Crystal	Symmetry	Functional	Remark	Volume [Å³/atom]	measured
K2LiP	Cmcm	PET-OMat-S+D3(BJ) (machine-learned potential)	-	26.2	-
Ni2AuIn	P6mm	PBEsol	-	15.9	-
Ca4RhAu3	R-3m	MACE-MPA-0 (machine-learned potential)	-	23.1	-
In4GaAs4Sb	Imm2	r2SCAN	-	28.6	-
TaMoS4	Pmma	r2SCAN+D3(BJ)	-	18.7	-
Pd7AuAl8	Cm	r2SCAN	-	15.5	-
Pt2AuZn6	C2/m	PET-MAD-S 1.6 (machine-learned potential)	-	14.5	-
Ra2TeH2	I4/mmm	vdW-DF2	-	31.6	-
La3Pt4Ga4	Immm	HSE06	-	21.2	-
TaPt3Ni	C2/c	r2SCAN	-	14.7	-
Pt4ZnAu3	Fmm2	PBEsol	-	15.6	-
HfZr4SSe9	Cm	r2SCAN+D3(BJ)	-	25.2	-
NbV2C	Cmcm	r2SCAN	-	11.8	-
MgHgS2	R-3m	PET-OMat-S+D3(BJ) (machine-learned potential)	-	23.6	-
Ba3ZnN2O	P4/mmm	PBEsol	-	21.4	-
Ti2Pt3Cu3	R32	PBEsol	-	14.0	-
In4Si	P-1	HISS	-	24.9	-
KAcSeTe	R3m	HSE06	-	38.1	-
Ca2RuZn6	P-3m1	PBEsol	-	17.5	-
Ag4Al7	C2/m	r2SCAN	-	16.3	-
Hf5TiCuTe2	Amm2	PBEsol	-	19.7	-
MnPt2Al4	R-3m	r2SCAN	doubtful	15.4	-
Cd3BPO7	Cm	PBEsol	-	13.1	-
Sc2V2As3PO16	Cm	r2SCAN	-	11.9	-
ZrIrFe	Imma	PBEsol	-	15.2	-
TiW5Cu2	P-4m2	HSE12s	-	14.8	-
Hf3ZrMn4Rh4Ge4	P-43m	PBEsol	-	14.2	-
LaPd	P21/m	r2SCAN	-	25.6	-
Co2PtNi3	R-3m	PET-OMat-S (machine-learned potential)	-	11.7	-
MgGaAlSeS2Te	P1	r2SCAN	-	25.5	-
Hf2MnRh	Fm-3m	CHGNet 0.3.0 (machine-learned potential)	-	16.6	-
AgNCS	P21/m	HSE06+D3	-	18.7	AgNCS (C2/c): volume = 17.71 Å³/atom (diffraction)